Computed values

Task: estimate the PET-OMAD-S (machine-learned potential) result for YSc5N6 (P-3m1) (-2.4% biaxial strain in the (0001) plane).
Answer: volume 11 Å³/atom

Task: estimate the RPBE+D3 result for AlBNP (No. 187) (+2% uniaxial strain along [11-20]).
Answer: volume 15 Å³/atom

Q: What does MACE-MPA-0 (machine-learned potential) give for CdB2ZrO6 (No. 148) (+1% biaxial strain in the (0001) plane)?
A: The volume is 12 Å³/atom.

Task: estimate the PBE+U result for Na2NiAlF7 weberite.
Answer: volume 12 Å³/atom

Task: estimate the DFT-r2SCAN result for In2GaSb3 (No. 44).
Answer: volume 33 Å³/atom

Q: What does DFT-PBE give for γ-TiCu (No. 129)?
A: The volume is 14 Å³/atom.
In the lab, TiCu (P4/nmm) shows a volume of 14.22 Å³/atom (diffraction).

Q: What does TPSS give for RuAl2 (No. 139)?
A: The volume is 14 Å³/atom.

Task: estimate the DFT-PBEsol result for SnSi6Ge7 (No. 5) (+0.5% biaxial strain in the (100) plane).
Answer: volume 22 Å³/atom

Task: estimate the DFT-r2SCAN result for Sc3GaC (Pm-3m).
Answer: volume 18 Å³/atom

Q: What does PET-OMat-S (machine-learned potential) give for Ge5C3 (No. 215) (+2% uniaxial strain along [001])?
A: The volume is 15 Å³/atom.

Task: estimate the PET-OMat-S (machine-learned potential) result for YBiSbO4Br (No. 139).
Answer: volume 17 Å³/atom

Task: estimate the DFT-PBEsol result for half-Heusler titanium nickel tin.
Answer: volume 17 Å³/atom
Experiment gives it a volume of 17.44 Å³/atom (diffraction).

Task: estimate the rigid-ion Morse (force field) result for SnGeSi2O8 (No. 71).
Answer: volume 9 Å³/atom

Q: What does DFT-PBEsol give for CdHg3Zn2O6 (No. 156)?
A: The volume is 15 Å³/atom.

Q: What does PET-MAD-S 1.6+D3(BJ) (machine-learned potential) give for LaYN2 (C2/m)?
A: The volume is 16 Å³/atom.

Q: What does DFT-PBE give for ZrAl3-type MnPd3 (no spin)?
A: The volume is 14 Å³/atom.
In the lab, MnPd3 (I4/mmm) shows a volume of 14.83 Å³/atom (diffraction).

Q: What does WC give for zirconium orthosilicate (ZrSiO4) (No. 166) (at 6 GPa)?
A: The volume is 21 Å³/atom.
In the lab, ZrSiO4 (I41/amd) at ambient pressure shows a volume of 10.91 Å³/atom (diffraction).

Task: estimate the DFT-r2SCAN result for PbWO5 (No. 6).
Answer: volume 14 Å³/atom

Q: What does DFT-PBE give for CoSO4 (Cmcm)?
A: The volume is 12 Å³/atom.
In experiments on CoSO4 (Pnma), the volume is 11.45 Å³/atom (diffraction).

Q: What does DFT-PBEsol give for Fe3Co6InAl2 (No. 71) (-3.6% biaxial strain in the (001) plane)?
A: The volume is 11 Å³/atom.

Task: estimate the DFT-PBEsol result for Na (Im-3m).
Answer: volume 36 Å³/atom
Experiment gives Na (Im-3m) a volume of 37.71 Å³/atom (5 K, diffraction).

Q: What does LAK give for IrNiSi4 (P4/mmm)?
A: The volume is 14 Å³/atom.

Q: What does DFT-PBE give for InBiO4 (No. 63)?
A: The volume is 16 Å³/atom.

Task: estimate the PET-MAD-S 1.6 (machine-learned potential) result for Hf2SiN4 (No. 227) (+3% biaxial strain in the (111) plane).
Answer: volume 12 Å³/atom